Simulation summary

According to PET-OMAD-S (machine-learned potential), MgCd3Pt4In4 (P-43m) has a VRH shear modulus G of 18.93 GPa, a Hill Young's modulus E_H of 53.22 GPa, a highest phonon frequency at q = 0 for the cell used in the calculation of 234.2 cm-1, a ΔE_mix vs. F-43m MgPtIn and F-43m CdPtIn of -2.556 meV atom⁻¹, a polycrystalline Poisson's ratio ν (Hill average) of 0.406 and a longitudinal wave speed c_L in a polycrystal of 3.386 km/s.
At the PET-OMat-S (machine-learned potential) level, ordered Hg0.4Zn0.6S0.4Te0.6 (R3m, No. 160) shows a mean atomic volume of 28 Å3/atom.
At the HISS+SOC level, LaW2Al4 (I4/mmm) shows a computed bandgap of 0.0 eV.
According to PBE0, Cd2Zr3O8 (C2/m) (remark: without LO-TO splitting) has an ω_max(Γ) of 666 cm-1.
Measurements on SrAgBi (P63/mmc) find a volume of 29.10 Å³/atom (diffraction). At the LDA level, SrAgBi (P6_3/mmc, No. 194) shows a mean atomic volume of 28 Å3/atom.
At the GAM level, Cs4RbAgO2Te (P4/mmm, No. 123) shows a Θ_D (elastic) of 123.3 K.
According to PBEsol, Rb2CaCdAs2 (P-4m2) (remark: doubtful) has a mean high-frequency relative permittivity of 8.248, an average lattice thermal conductivity at 300 K of 1.449 W/mK, a phonon thermal conductivity perpendicular to the c-axis at 300 K of 1.749 W/mK, a c-axis phonon thermal conductivity κ_ph at T = 300 K of 0.851 W/mK, an isotopically pure lattice thermal conductivity κ_pure at 300 K, averaged over x, y and z of 1.457 W/mK and an orientationally averaged refractive index in the long-wavelength limit of 2.872.
According to SevenNet-0 (machine-learned potential), BaVNiAs2 (I-4m2, No. 119) has a VRH shear modulus G of 16.79 GPa, a Hill Young's modulus E_H of 45.43 GPa, a C11 of 71.74 GPa, a C12 of 41.26 GPa, a C13 of 43.61 GPa and a C33 of 64.23 GPa.
At the GLLB-SC level, KH2N (Cm, No. 8) shows a computed bandgap of 5.4 eV.
According to r2SCAN, Bi2Sc2AlN5 (R3m, No. 160) (remark: without LO-TO splitting) has an ω_max(Γ) of 616 cm-1.
At the HSE06 level, NbTi3C4 (Pmmm) shows a computed bandgap of 0.0 eV.
At the PET-MAD-S 1.6 (machine-learned potential) level, BeMgSi2P4 (I-4, No. 82) shows a bulk modulus K of 83 GPa.